First-principles data

Q: What does r²SCAN give for Zr₈O₃N (C2/m, No. 12)?
A: The shear modulus G is 99.9 GPa, the Young modulus is 251 GPa, the Poisson's ratio is 0.26, the crystal density is 6.77 g/cm3, the bulk modulus is 171 GPa and the universal anisotropy index A^U is 0.46.

Task: estimate the r²SCAN result for YPtCuGa₂ (P4/nmm, No. 129).
Answer: ħω_p (intraband, unscreened) 5.43 eV, lowest principal unscreened plasma frequency 4.15 eV, lowest plasmon energy 14.26 eV, localized surface plasmon resonance quality factor −ε_1/ε_2 at 633 nm 0.73, solar-weighted absorptance of an optically thick sample 33 % and T_vis of a 10 nm film 37 %

Q: What does r2SCAN+rVV10 give for RbBaUS₄ (I4mm, No. 107)?
A: The average electron effective mass is 4.80 m₀.

Task: estimate the HSE result for Ba₂PdIrO₆ (C2/m, No. 12).
Answer: largest sphere-integrated Ir moment magnitude 0.54 μB

Q: What does r2SCAN+U shifted to the HSE06 gap give for BaMn₂TiSi₂O₁₀ (P2₁/m, No. 11)?
A: The refractive index extrapolated to infinite wavelength is 2.03, the optical permittivity ε_opt is 4.11, the refractive index at 589 nm is 2.34, the long-wavelength birefringence is 0.265, the birefringence at 589 nm is 0.770 and the threshold energy for direct absorption of 1 per micrometer is 2.03 eV.

Q: What does r²SCAN give for KVO(SO₄)₂ (P2₁2₁2₁, No. 19)?
A: The E_f is -1.86 eV per atom.

Q: What does r²SCAN give for Sr₂Pt₆SiB (R3̄m, No. 166)?
A: The plasma frequency ω_p is 3.43 eV, the root-mean-square Fermi velocity is 6.13 ×10⁵ m/s, the interconnect figure of merit ρλ is 27.4 ×10⁻¹⁶ Ω m², the minimum plasma frequency is 2.90 eV, the largest principal value of ω_p is 3.66 eV and the ρ_0λ along the best axis is 24.3 ×10⁻¹⁶ Ω m².

Task: estimate the r2SCAN+rVV10 result for BaZnSn₂Se₆ (C2/c, No. 15).
Answer: mean atomic volume 29.5 Å3/atom

Task: estimate the r²SCAN result for YNbO2(SeO3)2 (Cmce).
Answer: electron DOS effective mass 8.4 m₀, effective density of states for electrons at T = 300 K 6.1e+20 cm^-3, splitting between the lowest and second-lowest conduction bands 0.00 eV, hole eff. mass 2.1 m₀, hole DOS mass m_dh 3.0 m₀ and VB effective density of states at 300 K 1.3e+20 cm^-3

Q: What does r2SCAN shifted to the HSE06 gap give for B1 GaN?
A: The refractive index extrapolated to infinite wavelength is 2.56, the optical permittivity ε_opt is 6.57, the refractive index at 589 nm is 2.64, the threshold energy for direct absorption of 1 per micrometer is 4.16 eV, the calculated absorption onset relative to the band gap is 2.26 eV and the threshold energy for direct absorption of 10 per micrometer is 5.07 eV.
In the lab, GaN (P63mc) shows a refractive index of 2.32 (at 1550 nm) and an electronic permittivity of 5.5.

Q: What does r2SCAN+U give for ZnCo(PO₄)(OH) (P1̄, No. 2)?
A: The number of 3d electrons per zinc atom in filled states is 9.9, the occupied Zn 3d band center relative to the valence band maximum is -4.94 eV, the number of 3d electrons per cobalt atom in filled states is 7.2, the occupied Co 3d band center relative to the valence band maximum is -2.38 eV, the number of 1s electrons per hydrogen atom in filled states is 0.3 and the occupied H 1s band center relative to the valence band maximum is -6.90 eV.

Task: estimate the r²SCAN result for Sr2PdGa3Al4 (P-4m2).
Answer: ε″ (interband, 0.5 eV) 42, ε″ (interband, 0.75 eV) 42, ε″ (interband, 1 eV) 22, ε″ (interband, 1.25 eV) 19, ε″ (interband, 1.5 eV) 17 and ε″ (interband, 2 eV) 22

Q: What does HSE give for La₃CrN₅ (I4/mcm, No. 140)?
A: The calculated bandgap energy is 1.25 eV.

Q: What does r²SCAN give for Rb₃NaBe₂H₈ (P3̄m1, No. 164)?
A: The rate of change of the band gap with pressure is 21.0 meV/GPa, the calculated band-gap deformation potential dE_g/d ln V is -0.44 eV, the calculated dE_g^dir/d ln V is -0.71 eV and the bulk modulus is 21.0 GPa.

Task: estimate the r2SCAN+U result for MgTi₁₁O₂₀ (Cm, No. 8).
Answer: m*_h,a 3.0 m₀ and m_h* (∥ b) 46 m₀

Q: What does r²SCAN give for hexagonal ReB2 (P63/mmc)?
A: The bulk modulus B_0 is 354 GPa.
Experiment gives ReB2 (P63/mmc) a bulk modulus of 360 GPa (hexagonal ReB2, synchrotron powder XRD in diamond anvil cell).

Q: What does r²SCAN give for Zr₆In₂Al (P6̄2m, No. 189)?
A: The mean atomic volume is 22.5 Å3/atom.

Task: estimate the r2SCAN+U result for ZnGaVO₄ (C2/m, No. 12).
Answer: largest sphere-integrated spin magnetic moment 1.54 μB and min E(other magnetic orders) − min E(altermagnetic orders) -4.6 meV per magnetic atom

Task: estimate the r²SCAN result for Sr₂PdGa₃ (P6̄m2, No. 187).
Answer: bulk modulus B_0 51 GPa

Task: estimate the r²SCAN result for TiTaSnC (P6̄m2, No. 187).
Answer: ε″ (interband, 3 eV) 15 and ε″ (interband, 5 eV) 13

Task: estimate the r²SCAN result for Ag₉Au₂Zn (P4/mmm, No. 123).
Answer: 400–700 nm absorption cross section per volume of a sphere in water in the small-particle limit 41 μm²/μm³ and 700–1350 nm absorption cross section per volume of a sphere in water in the small-particle limit 0.64 μm²/μm³

Q: What does r²SCAN give for Ca2Pt4GaGe3 (P-4m2)?
A: The Fermi-level density of states g(E_F) in the presence of SOC is 0.53 per eV per atom.

Q: What does r²SCAN give for Ca₂Au₂In₃Al (Cm, No. 8)?
A: The EFG V_zz (Al) is 1.72 ×10²¹ V/m², the EFG asymmetry parameter η at the Al site is 0.15, the abs(C_Q) for Al is 6.10 MHz and the highest-frequency Al NQR line is 1.82 MHz.

Q: What does r²SCAN give for Ir2Pt (I4/mmm)?
A: The ε′(633 nm) is -27 and the imaginary relative permittivity (2nk) at 633 nm is 31.

Q: What does r²SCAN give for ScAlSi (P6̄2m, No. 189)?
A: The abs(C_Q) for Al is 1.79 MHz and the highest-frequency Al NQR line is 0.536 MHz.

Task: estimate the r2SCAN+U result for Na2LiCrF6 (P21/c).
Answer: calculated bandgap energy 4.18 eV

Q: What does r²SCAN give for Y4PdZn (F-43m)?
A: The ε″ (interband, 0.5 eV) is 66, the ε″ (interband, 0.75 eV) is 42, the ε″ (interband, 1 eV) is 28, the ε″ (interband, 1.25 eV) is 27, the ε″ (interband, 1.5 eV) is 22 and the ε″ (interband, 2 eV) is 18.

Q: What does r2SCAN+rVV10 give for CsGdCdSe3 (Cmcm)?
A: The distance between the nearest cadmium and selenium atoms is 2.60 angstrom, the distance between the nearest gadolinium and selenium atoms is 2.92 angstrom and the distance between the nearest cesium and selenium atoms is 3.60 angstrom.

Task: estimate the r²SCAN result for CoPd₂Cu (R3̄m, No. 166).
Answer: distance between the nearest cobalt and palladium atoms 2.62 angstrom and distance between the nearest palladium and copper atoms 2.64 angstrom

Task: estimate the r²SCAN result for La₂Ru₂Zn₁₅ (R3̄m, No. 166).
Answer: ε″ (interband, 0.5 eV) 111, ε″ (interband, 0.75 eV) 80, ε″ (interband, 1 eV) 53, ε″ (interband, 1.25 eV) 42, ε″ (interband, 1.5 eV) 32 and ε″ (interband, 2 eV) 23

Q: What does r2SCAN+U shifted to the HSE06 gap give for BaCoPuO5 (C2/c)?
A: The refractive index extrapolated to infinite wavelength is 2.23, the optical permittivity ε_opt is 4.97, the refractive index at 589 nm is 2.56, the long-wavelength birefringence is 0.056, the birefringence at 589 nm is 0.354 and the threshold energy for direct absorption of 1 per micrometer is 2.19 eV.

Q: What does r2SCAN shifted to the HSE06 gap give for NaY₂OsO₆ (P2₁/c, No. 14)?
A: The refractive index extrapolated to infinite wavelength is 2.11, the optical permittivity ε_opt is 4.44, the refractive index at 589 nm is 2.19, the long-wavelength birefringence is 0.056, the birefringence at 589 nm is 0.065 and the constringence is 13.